DFT results

Cs$_2$PdBr$_4$ (P4/mmm), S$_{\mathrm{Br}}$ defect, 1 in every 16 substituted | HSE06@PBE | calculated gap between filled and empty levels 1.544 eV | net spin moment of the cell 1 μB | largest spin moment on one atom 0.388 μB
thortveitite-type In$_2$Si$_2$O$_7$, neutral V$_{\mathrm{Si}}$ defect, 33 atoms per supercell | HSE06@PBE (remark: doubtful) | calculated widest gap near the Fermi level 1.978 eV
wurtzite InP (P63mc), (10-10) surface, 7.2 Å film | HSE06 | calculated smallest direct gap 1.920 eV; vs observed: InP (P63mc): band gap = 1.42 eV (nanostructure, 300 K, photoluminescence)
Al$_5$InP$_3$As$_3$ (Cm), Si$_{\mathrm{As}}$ defect (site 2 of 2), with 16.7% silicon | r2SCAN | calculated widest gap near the Fermi level 1.043 eV | calculated gap between filled and empty levels 0.000 eV